Computed values

compound	space group	system	method	remark	result	experimental value
tetragonal CaGaN	P4/nmm, #129	-	r²SCAN	-	a-axis plasma energy 5.0 eV; c-axis plasma frequency 1.9 eV	-
triclinic FeSnF6	P-1, #2	-	HSE06	-	electronic contribution to the dielectric constant 2.19; n 1.48; birefringence δ 0.014; reflectance in the transparent region below the gap 0.037; α_el 7.45 Å³ per formula unit	-
triclinic C18H20MnN4O8	P-1, #2	-	r2SCAN+rVV10	-	high-frequency edge of the phonon DOS 3435 cm^-1; highest Γ-point LO phonon wavenumber 3435 cm^-1; mean phonon frequency 1097 cm^-1; Debye temp. (from avg. phonon frequency) 2104 K; largest gap in the phonon spectrum 768 cm^-1; zero-point vibrational energy (ZPVE) 204.0 meV per atom	-
Pt2Si	I4/mmm	-	PBEsol with spin–orbit coupling	-	resistivity at 300 K with current parallel to a 5.7 uOhm cm; c-axis resistivity at 300 K 4.7 uOhm cm	Pt2Si (I4/mmm): resistivity 35.2 μΩ cm (film, 295 K, four-point probe)
CaLa2B10O19	C2	-	r²SCAN	signs depend on the cell's orientation	piezoelectric stress coefficient e34 -0.17 C m⁻²; piezoelectric stress coefficient e36 0.09 C m⁻²	-
tetragonal Er2MgGe2	P4/mbm, #127	valence-band holes	r2SCAN with spin–orbit coupling	The undoped crystal's own electrons and holes change the coefficient by 10 μV/K or more up to 10²¹ per cm³ at 300 K, up to 10²¹ at 600 K and up to 10²¹ at 900 K, and the second set's often at heavier doping and lower temperature too. Those values hang on the overlap, and on giving electrons and holes the same relaxation time. r2SCAN can close a real gap. In the DFT code and without spin-orbit coupling, HSE06 gives these bands no gap	Seebeck coefficient α for a doping density of 1e+18/cm³ at 900 K 6 μV K⁻¹; Seebeck coefficient α for a doping density of 1e+19/cm³ at 900 K 6 μV K⁻¹; Seebeck coefficient α for a doping density of 1e+20/cm³ at 900 K 6 μV K⁻¹; Seebeck coefficient α for a doping density of 1e+21/cm³ at 900 K 6 μV K⁻¹	-
orthorhombic GdVO3	-	-	r2SCAN+U	-	elastic compliance constant s11 at T = 0 K 5.24 1/TPa; elastic compliance constant s22 at T = 0 K 3.97 1/TPa; elastic compliance constant s33 at T = 0 K 5.23 1/TPa; elastic compliance constant s12 at T = 0 K -1.23 1/TPa; elastic compliance constant s13 at T = 0 K -2.31 1/TPa; elastic compliance constant s23 at T = 0 K -1.04 1/TPa	-
monoclinic Y2ScIn3Se6	C2/m, #12	-	r2SCAN and r2SCAN+rVV10	-	electronic contribution to the dielectric constant 9.28; ionic permittivity 24.4; n 3.05; birefringence δ 0.282; reflectance in the transparent region below the gap 0.256; α_el 56.8 Å³ per formula unit	-